First-principles data

EuScMn4P4 (P2/m), +1.6% uniaxial strain along [010] | PBEsol | calculated band gap: 0.00 eV
cubic BaTiO<sub>3</sub> (Pm-3m) | optB88-vdW | volume: 12.9 Å³/atom; vs experiment: volume = 12.87 Å³/atom (diffraction)
NaBaCeAsO6 (F-43m) | MACE-MPA-0 (machine-learned potential) | elastic constant C11: 243.8 GPa | elastic constant C12: 73.50 GPa | elastic constant C44: -859.2 GPa
ZrTiH2 (Pmmm) | SevenNet-0 (machine-learned potential) | lowest optical phonon at the zone centre (negative if imaginary): 98.94 cm⁻¹
InBAs2 (P-4m2) | PBE | density: 5.479 g/cm³ | mean distance to the nearest neighbour: 2.302 Å | lattice constant a: 3.784 Å | lattice constant c: 5.831 Å | mean distance from the In site to its 4 nearest neighbours: 2.606 Å
Al1 Ga1 N2 (Pna2<sub>1</sub>) | PBE0@PBE | calculated band gap: 5.06 eV
Mo2 N4 Ta1 W1 (P3m1), -1% axial strain in the [0001] direction | PBEsol | density of states within about 0.4 eV of the Fermi level: 0.403 states/eV per atom | energy relative to the unstrained cell: 2.405 meV/atom | uniaxial stress, positive in tension: -7.384 GPa
Cd2 Se1 Te1 (R3m), +3% biaxial (0001) strain at constant perpendicular cell length | SevenNet-l3i5 (machine-learned potential) | energy relative to the unstrained cell: 15.30 meV/atom | mean in-plane stress, positive in tension: 2.325 GPa
Ge4 Se3 Te1 (Pm) | vdW-DF-cx | volume: 24.8 Å³/atom
Mn1 S1 (Fm-3m) | PBEsol (remark: not the ground state) | bulk modulus: 62 GPa; vs experiment: bulk modulus = 72 GPa
SnSi6C7 (R3m) | r2SCAN | lattice constant a: 3.149 Å | lattice constant c: 54.30 Å | density: 3.968 g/cm³ | mean distance to the nearest neighbour: 1.893 Å | shortest distance from C to its first shell of neighbours: 1.838 Å | longest distance from C to its first shell of neighbours: 2.044 Å
Al1 Ga1 In2 N4 (P3m1), (0001) plane strained biaxially by +0.5% | PBE | hole mass (harmonic mean over directions): 0.299 m_e